Simulation summary

N1 Nb1 Ta1 (#129) by r²SCAN => E_f -0.83 eV/atom
Ge1 Sb4 Se7 (#164) by r²SCAN+rVV10 => mean atomic volume 26.2 A^3/atom
Co1 Cu1 Ru1 Ti1 (#216) by r²SCAN => mean atomic volume 12.9 A^3/atom
As2 Ba1 Cr1 Ni1 (#119), (100)-plane biaxial strain: +2.4% by PBEsol => computed band-gap energy 0.00 eV
zircon-type hafnium silicate by MACE-MPA-0 (machine-learned potential) => mean atomic volume 11.0 A^3/atom [expt.: volume = 10.73 Å³/atom (diffraction)]
BaInGeH (P3m1) by PET-OMAD-S (machine-learned potential) => mean atomic volume 23.1 A^3/atom
calcium cyanamide (#166) by HSE06 => computed band-gap energy 4.83 eV
Ca1 Li1 P1 (#194) by PBEsol+D3 => E_f -1.14 eV/atom
ZnInAl (P4/nmm) by PBEsol => E_f 0.05 eV/atom
Mo2 Ta1 Ti1 (#47) by SevenNet-l3i5 (machine-learned potential) => mean atomic volume 16.5 A^3/atom
Co3 Ir1 Sc2 (#166) by HSE06 => C33 298.7 GPa, C44 72.03 GPa, Poisson's ratio νH in the Hill approximation 0.334, longitudinal sound velocity vl (polycrystalline) 5.586 km/s, transverse wave speed cT in a polycrystalline solid 2.787 km/s, θD from elastic constants 388.6 K
Al1 B2 Ga1 P4 (#38), (001) in-plane biaxial strain of -3%, no out-of-plane cell relaxation by r²SCAN => lowest optical phonon frequency at Γ (imaginary shown as negative) 105.2 cm^-1